Calculated properties

compound & symmetry & system & functional & remark & highest zone-center phonon [cm-1] & expt. \\
\hline
HfTi2N & Cmmm & - & DFT (PBEsol) & without LO-TO splitting & 665 & - \\
HfPtS2Se2 & P-3m1 & - & BEEF-vdW & without LO-TO splitting & 310 & - \\
α-Ti & - & applied [11-20]–[1-100] shear of +1.5% & HSE06 hybrid DFT & without LO-TO splitting & 180 & - \\
monoclinic SnPt2S2Se4 & C2, #5 & - & PET-OMat-S+D3(BJ) (machine-learned potential) & doubtful: it relaxed to a cell whose proportions differ from the given one's by over 8%; without LO-TO splitting & 312 & - \\
LiScCuAl & F-43m & on the lattice of LiScAuAl & DFT (PBEsol) & without LO-TO splitting & 383 & - \\
cubic PtLiAgSb & F-43m, #216 & using the PtPdAgSb cell parameters & r2SCAN meta-GGA & without LO-TO splitting & 286 & - \\
In2Ga3NAs4 & R3m & - & DFT (PBEsol) & without LO-TO splitting & 564 & - \\
tetragonal LiAgGa2S4 & I-42m, #121 & +2.4% equibiaxial strain in (001) & SevenNet-l3i5 (machine-learned potential) & without LO-TO splitting & 375 & - \\
YNbO4 & Cmcm & - & r2SCAN meta-GGA & without LO-TO splitting & 891 & YNbO4 (M fergusonite (monoclinic), C2/c): highest zone-centre phonon = 815 cm⁻¹ (powder, Raman-active modes only, Raman spectroscopy) \\
trigonal CV2 & P-3m1, #164 & applied [0001]–[1-100] shear of +5.4% & DFT (PBEsol) & without LO-TO splitting & 716 & - \\
trigonal Sn2Bi2STe4 & P-3m1, #164 & - & DFT-LDA & without LO-TO splitting & 187 & - \\
tetragonal CoNi2In3 & P4/mmm, #123 & - & PET-OMat-S (machine-learned potential) & without LO-TO splitting & 182 & - \\
monoclinic KAgH2 & C2/m, #12 & - & PET-OMAD-S (machine-learned potential) & without LO-TO splitting & 1205 & - \\
orthorhombic YAlO3 & Imma, #74 & - & HSE06 hybrid DFT & without LO-TO splitting & 780 & - \\
double perovskite Ba2CdWO6 & Fm-3m, #225 & - & HSE06 hybrid DFT & without LO-TO splitting & 861 & highest zone-centre phonon = 845 cm⁻¹ (powder, Raman) \\
orthorhombic Ni5Al & Cmmm, #65 & - & r2SCAN meta-GGA & without LO-TO splitting & 343 & - \\